First-principles data

La2Zn2PSbO2 [P4mm], uniaxial strain ε = +1.5% along [100] | sX-LDA | computed minimum direct band gap: 0.550 eV
Be2SnGeP4 [I-4], -0.5% equibiaxial strain in (001) | PET-OMat-S+D3(BJ) (machine-learned potential) | lowest zone-center optical phonon frequency (negative if imaginary): 112.5 cm⁻¹
MgBeSnPbP2As2 [P1] | TPSS | E_f: -0.17 eV atom⁻¹
Al3NP2 [P3m1] | r2SCAN meta-GGA (remark: without LO-TO splitting) | top zone-centre optical mode: 692 cm⁻¹
Pb5STe4 [C2/m] | r2SCAN meta-GGA | lattice constant a: 15.05 Å | b: 4.543 Å | cell parameter along the c axis: 11.11 Å | D_calc: 7.925 g cm⁻³ | average nearest-neighbor distance: 3.141 Å | β angle of the conventional unit cell: 119.4 deg
MgFeO4 [Pnc2], fixed MgRuO4 cell | HSE06 hybrid DFT (remark: doubtful: it relaxed to a cell whose proportions differ from the given one's by over 8%) | highest spin moment of any atom: 2.475 μ_B
Sr6AsN [C2/m], [100] axis strained by -3%, remaining dimensions unchanged | r2SCAN meta-GGA | density of states within about 0.2 eV of the Fermi energy: 0.759 states/eV per atom | strain energy E_s: 5.597 meV/atom | uniaxial stress (tension positive): -1.466 GPa
Ba2NF [R-3m], +2.4% biaxial strain in the (0001) plane | HSE06 hybrid DFT | computed minimum direct band gap: 1.820 eV
W2GaC [R3m], +2.4% biaxial strain in the (0001) plane | rSCAN | density of states within about 0.2 eV of the Fermi energy: 0.541 states/eV per atom | average Fermi velocity: 5.253 10⁵ m/s
Mg4ZnO5 [Immm] | PET-OMAD-S (machine-learned potential) | Hill shear modulus: 113.8 GPa | Young's modulus (Voigt–Reuss–Hill average): 279.4 GPa | ν_VRH: 0.228 | longitudinal sound speed in the polycrystalline material: 8.698 km s⁻¹ | aggregate shear-wave velocity V_S: 5.166 km s⁻¹ | Debye temperature from elastic constants: 805.6 K
YRhC2 [Amm2], +1% uniaxial strain along [010] | LDA+SOC | computed band gap E_g: 0.00 eV
cadmium(II) chloride (CdCl2) [P-3m1] | rev-vdW-DF2 | cell volume per atom: 25.1 Å³/atom; vs experimental value: CdCl2 (R-3m): volume = 24.94 Å³/atom (diffraction)
Sn3Ge2SiN8 [R3m] | DFT (PBEsol) (remark: without LO-TO splitting) | top zone-centre optical mode: 779 cm⁻¹
Pt2AuZn3 [P4/mmm], under an applied pressure of 4.5 GPa | HSE06 hybrid DFT | lowest zone-center optical phonon frequency (negative if imaginary): 49.89 cm⁻¹
CsMg4Bi3 [P4/mmm] | DFT (PBEsol) | E_f: -0.38 eV atom⁻¹
NbMo2 [Cmcm] | r2SCAN meta-GGA | D_calc: 9.641 g cm⁻³ | average nearest-neighbor distance: 2.724 Å | lattice constant a: 3.195 Å | b: 13.62 Å | cell parameter along the c axis: 4.511 Å | average Nb-site bond length (14 nearest neighbors): 2.959 Å
YZr3 [P4/mmm] | r2SCAN meta-GGA | bulk resistivity at room temperature: 64.1 micro-ohm cm
LaAuAl5 [P4/mmm] | DFT (PBEsol) | density of states within about 0.2 eV of the Fermi energy: 0.328 states/eV per atom | Hill shear modulus: 50.31 GPa | Young's modulus (Voigt–Reuss–Hill average): 125.1 GPa | C11: 168.9 GPa | C12: 24.33 GPa | C13: 45.33 GPa
BaAg2SiSe4 [I-42m], +1% biaxial strain in the (001) plane | DFT (PBEsol) | cell volume per atom: 25.4 Å³/atom
ZrSi2O6 [P-31m] | DFT (PBEsol) | E_f: -3.02 eV atom⁻¹
LaSc2Ga3 [P4/mmm], +1.6% biaxial strain in the (001) plane | DFT (PBEsol) | density of states within about 0.2 eV of the Fermi energy: 0.514 states/eV per atom | strain energy E_s: 3.147 meV/atom | mean in-plane normal stress in the tension-positive convention: 1.510 GPa
Ti2Al5 [C2/m] | DFT (PBEsol) | density of states within about 0.2 eV of the Fermi energy: 0.627 states/eV per atom
BiGa2Al3As6 [P3m1] | PET-OMat-S (machine-learned potential) | E_f: -0.27 eV atom⁻¹
Zr3Ag2AuAl3 [P-62m], on the lattice of Zr3Rh2AuAl3 | HSE06 hybrid DFT | computed band gap E_g: 0.00 eV
MnPdNi2 [C2/m] | r2SCAN+rVV10 | magnetization M: 1.36 μ_B/atom
Nb5Cr [Cmmm] | optB86b-vdW | density of states within about 0.2 eV of the Fermi energy: 1.304 states/eV per atom
Si2S [Cmcm], under an applied pressure of 2 GPa | r2SCAN+rVV10 | cell volume per atom: 20.2 Å³/atom
FeRu3Ga12 [Amm2] | r2SCAN meta-GGA | lowest zone-center optical phonon frequency (negative if imaginary): 66.68 cm⁻¹
TiIrGeSi [Cmmm], on the lattice of RuIrGeSi | r2SCAN meta-GGA | average nearest-neighbor distance: 2.522 Å | average Ti-site bond length (13 nearest neighbors): 2.754 Å
LaYNb4Ru6 [I4/mmm] | HSE06 hybrid DFT | cell volume per atom: 17.5 Å³/atom
PtAgCu [I4mm] | HSE06 hybrid DFT | computed band gap E_g: 0.00 eV
Bi2Pd [Fm-3m] | PET-OMAD-S (machine-learned potential) (remark: without LO-TO splitting) | top zone-centre optical mode: 109 cm⁻¹